{"formula": "GaAlN2", "sg": "P3m1", "xc": "MACE-MPA-0+D3(BJ) (machine-learned potential)", "V/N [Å³ per atom]": 11.0}
{"formula": "cubic Rb3Bi", "sg": "Fm-3m", "xc": "PBE", "V/N [Å³ per atom]": 47.8}
{"formula": "HgSO4", "sg": "Pmn21", "xc": "r²SCAN", "V/N [Å³ per atom]": 12.8, "experiment": "volume 12.59 Å³/atom (diffraction)"}
{"formula": "Ga2AlN3", "sg": "P3m1", "xc": "SevenNet-l3i5 (machine-learned potential)", "V/N [Å³ per atom]": 11.4}
{"formula": "LaIr3B2", "sg": "P6/mmm", "xc": "PET-MAD-S 1.6 (machine-learned potential)", "V/N [Å³ per atom]": 13.8, "experiment": "volume 13.82 Å³/atom (diffraction)"}
{"formula": "M'-yttrium orthotantalate", "xc": "LDA", "V/N [Å³ per atom]": 11.8, "experiment": "volume 12.22 Å³/atom (diffraction)"}
{"formula": "Heusler MnCo2Sb", "sg": "Fm-3m", "xc": "MACE-MPA-0 (machine-learned potential)", "V/N [Å³ per atom]": 13.5}
{"formula": "Mg2Ti3O8", "sg": "C2/m", "xc": "SevenNet-0 (machine-learned potential)", "V/N [Å³ per atom]": 11.1}
{"formula": "elemental barium-I", "xc": "LDA", "V/N [Å³ per atom]": 53.5, "experiment": "volume 63.44 Å³/atom (300 K, diffraction)"}
{"formula": "SiGeO4", "sg": "Pnc2", "xc": "r²SCAN", "V/N [Å³ per atom]": 8.4}
{"formula": "As2O3", "sg": "P21/c", "xc": "PET-OMAD-S+D3(BJ) (machine-learned potential)", "remark": "doubtful", "V/N [Å³ per atom]": 14.9, "experiment": "As2O3 (Fd-3m): volume 16.97 Å³/atom (295 K, diffraction)"}
{"formula": "MgZn3O4", "sg": "Amm2", "xc": "rigid-ion Morse (force field)", "V/N [Å³ per atom]": 12.3}